With PBEsol, we obtain for HfMnRh2 in Fm-3m a magnetic moment of 1.18 μB per atom. Calculations on orthorhombic Zr₂AlSi in Amm2 with r2SCAN yield a formation energy of -0.78 eV per atom. With r2SCAN, we obtain for monoclinic KTaO₂(TeO₃) in P2₁/m a shear modulus of 37.7 GPa and a Young's modulus of 96 GPa. Calculations on monoclinic Ta₇Co₄B₇Te₂ in Cm with r2SCAN+rVV10 yield a formation energy of -0.56 eV per atom. Calculations on rhombohedral MnCr₃Te₆ in R3̄ with PBE yield a volume of 25.6 Å³ per atom. Calculations on Mg(BF4)I in P42/ncm with r2SCAN yield a density of 3.27 g/cm³, an energy above competing phases of 31 meV/atom and a cohesive energy of 4.63 eV/atom. Calculations on trigonal NiAs₂O₆ in P3̄1m with a Pourbaix diagram (r2SCAN+U, with tabulated energies of ions and oxides) yield a largest share of its atoms other than O and H that dissolve or leave as gas at pH 0 from 1.23 to 1.8 V of 100 %, a volume of the solids with oxygen that it turns into where it is least stable at pH 0 from 1.23 to 1.8 V, over its own of 0.0 and a largest driving force to decompose in water at pH 0 from 1.23 to 1.8 V of 0.13 eV per atom. Calculations on rhombohedral Bi₂HgTiO₆ in R3 with HSE06 yield a magnetic moment of 0.00 μB per atom. With r2SCAN, we obtain for monoclinic CuNi₄O₅ in C2/m a largest atomic moment of 1.57 μB, a magnetisation of 0.00 T and a lead of parallel spins over the best other order of -97 meV per magnetic atom. Calculations on FeV2SbO8 in Cmmm (double counting: fixed, kelvin: 1200) with PBEsol+DMFT at 1200 K with a fixed double counting, paramagnetic yield a paramagnet's largest lasting local moment along one axis by DMFT of 4.3 μB and a largest instantaneous local moment along one axis by DMFT of 4.38 μB. With PBE, we obtain for Li3MnAs2 in Ibam a magnetic moment of 0.00 μB per atom. Calculations on Tm2Pd3PtSn2 in R3m with PBE yield a shear modulus of 21.9 GPa. Calculations on orthorhombic YO(OH) in Pca2₁ with r2SCAN+rVV10 yield a formation energy of -2.90 eV per atom. With r2SCAN, we obtain for hexagonal CaMnGe in P6̄2m a formation energy of -0.52 eV per atom. With derived from the RPA on formation and cohesion (on PBEsol's orbitals), we obtain for orthorhombic PdPtS₂ in Pmna a formation energy per S atom by the RPA of -0.82 eV. With PBEsol, we obtain for CsPd2Hg3 in P6/mmm a density of 10.59 g/cm³ and a states at Fermi level of 0.37 per eV per atom. With r2SCAN+rVV10, we obtain for orthorhombic TlBaBiSnTe₅ in Cmc2₁ a bulk modulus of 27 GPa. With HSE06, we obtain for monoclinic BaPbP₂S₆ in P2₁ a calculated band gap of 3.59 eV. With r2SCAN, we obtain for Ti2FeGa8 in P4/mmm a density of 7.01 g/cm³, an energy above competing phases of 43 meV/atom, a cohesive energy of 3.62 eV/atom and a states at Fermi level of 0.38 per eV per atom. With RPBE, we obtain for VTcB2 in I41md (compare: mixture) a volume in RPBE of 9.59 Å³ per atom and a formation energy in RPBE of -0.629 eV per atom. With r2SCAN, we obtain for KInSiS4 in I-4 a magnetic moment of 0.00 μB per atom. With r2SCAN+U, we obtain for orthorhombic NaCoF₄ in Fdd2 a largest atomic moment of 3.07 μB, a magnetisation of 0.00 T and a lead of parallel spins over the best other order of -40.2 meV per magnetic atom. Calculations on triclinic Mg₂ScRuO₆ in P1 with r2SCAN yield a formation energy of -2.53 eV per atom. With r2SCAN, we obtain for CaCdHf2O6 in Pmn21 an electronic permittivity by r2SCAN of 4.39. Calculations on orthorhombic Rh₂O₃ in Cmc2₁ (no spin) with r2SCAN yield a volume of 11.6 Å³ per atom. Calculations on cubic CeIr₃B in Pm3̄m with PBE yield a magnetic moment of 0.03 μB per atom. With r2SCAN+rVV10, we obtain for rhombohedral Sc₂CI₂ in R3̄m a calculated band gap of 0.30 eV. Calculations on Y3Cu3Sb4 in I-43d with r2SCAN+rVV10 yield a calculated least direct gap of 0.48 eV. Calculations on orthorhombic CsI₃ in Pnma with PBE yield a density of 3.98 g/cm³, an energy above competing phases of -12 meV/atom and a cohesive energy of 2.01 eV/atom. Experimentally, it has a density of 4.47 g/cm³. With r2SCAN, we obtain for ZrAl3-type MgPd₃ a formation energy of -0.47 eV per atom. Calculations on monoclinic Tl₂ZrS₃ in P2₁/m with HSE06 yield a calculated band gap of 1.41 eV. With r2SCAN, we obtain for BaTlAsP6 in P21/m a formation energy of -0.38 eV per atom.